Sr2MnZn2As2O2 (I4/mmm): theory against experiment

### Debye temperature
| source | value | notes |
|---|---|---|
| measured | 252 K | polycrystal, calorimetric, T^3 term of heat capacity |
| r²SCAN | 348 K | calculated |